tetragonal CuBS2 (I-42d), substitutional palladium on the copper site, substitution level 1/8
functional: r²SCAN
net spin moment of the cell: 0.998 μB
largest spin moment on one atom: 0.455 μB

rhombohedral MgSc2Hf (R-3m), (10-10) facet, 4.6 Å thick film
functional: HSE
calculated band gap: 0.0 eV

hexagonal Zr4InGeN2 (P-6m2), neutral nitrogen vacancy defect, pure-element reservoirs, 32-atom supercell
functional: r2SCAN+SOC
formation energy: 4.4 eV

rhombohedral ScHf2Zr4 (R-3m), (0001) facet, 17.9 Å thick film
functional: r²SCAN
work function: 4.4 eV

orthorhombic In3AsSSe2 (Pmn2_1), (100) facet, 10.3 Å thick film
functional: r²SCAN
ionization energy: 5.6 eV

trigonal TiV3C2Ge2 (P3m1), neutral vanadium vacancy defect (site 3 of 3), periodic cell with 32 atoms
functional: HSE
density of states within about 0.4 eV of the Fermi level: 0.384 states/eV per atom

trigonal Yb2O2Se (P-3m1)
functional: GGA-PBEsol
volume: 16 Å³ per atom
measured: volume = 16.41 Å³/atom (diffraction)

PbSn2Se2Te (P3m1)
functional: r²SCAN
hole mass (harmonic mean over directions): 0.136 m_e

orthorhombic Ga2Al3As3Sb2 (Imm2), (100) facet, 8.3 Å thick film
functional: r2SCAN+rVV10+SOC
remark: doubtful: it includes the strain energy of another functional's geometry
surface energy: 0.8 J/m²

orthorhombic YCo2Ni2Sn6 (Fmm2)
functional: GGA-PBEsol
volume: 19 Å³ per atom

trigonal RuIr (P-3m1), (10-10) facet, 7.0 Å thick film
functional: r2SCAN+rVV10
density of states within about 0.2 eV of the Fermi level: 1.153 states/eV per atom

orthorhombic V9Cu (Cmmm), (010) facet, 5.9 Å thick film
functional: r2SCAN+rVV10
surface energy: 2.9 J/m²

monoclinic ScPt4In3 (C2/m)
functional: r²SCAN
remark: doubtful: the cells may differ in a second way, such as a distortion that only some of them made, so their differences needn't come from the stated change
density of states within about 0.4 eV of the Fermi level: 0.343 states/eV per atom

rhombohedral Sb2SSe2 (R-3m)
functional: rev-vdW-DF2
bulk modulus: 39 GPa

Co23B6 (Fm-3m), Al substituting for Co (next to 12 Co), 1 in 23
functional: GGA-PBEsol
density of states within about 0.4 eV of the Fermi level: 1.069 states/eV per atom
spin polarisation near the Fermi level: -53.38 %
net spin moment of the cell: 25.01 μB
largest spin moment on one atom: 1.942 μB

rhombohedral Ba2Mg3Zn (R-3m), substitutional indium on the magnesium site, substitution level 1/12
functional: GGA-PBEsol
density of states within about 0.4 eV of the Fermi level: 0.863 states/eV per atom

monoclinic Rb2TaF2Br4 (C2/m), (110) facet, 11.9 Å thick film
functional: r²SCAN
surface energy: 0.1 J/m²

rhombohedral Ag6AsPO6 (R3)
functional: MACE-MPA-0 (machine-learned potential)
volume: 14 Å³ per atom

Sn2Ge2AsO7 (Cm), middle pair
functional: PBEsol+D3
remark: doubtful: it includes the strain energy of another functional's geometry
interaction energy of the pair (negative for attraction): -1.837 eV

rhombohedral Mn2FeCo (R3m), (11-20) facet, 3.6 Å thick film
functional: GGA-PBEsol
remark: doubtful
largest spin moment on one atom: 3.273 μB

Sr2Cu3O5 (Cmmm), Ca substituting for Sr, 1 in 8
functional: MACE-MPA-0 (machine-learned potential)
substitution energy: -0.1 eV

cubic V2Mo (Fd-3m), neutral molybdenum vacancy defect, periodic cell with 24 atoms
functional: r²SCAN
mean outward shift of the defect site's first shell of neighbours: -0.021 Å
largest shift of a host atom: 0.077 Å

tetragonal Ti5GeSb2 (I4/mcm), (101) facet, 11.5 Å thick film
functional: HSE
calculated band gap: 0.0 eV

tetragonal TiWRu3Co3 (P4mm), neutral titanium vacancy defect, periodic cell with 32 atoms
functional: r2SCAN+rVV10
density of states within about 0.4 eV of the Fermi level: 1.111 states/eV per atom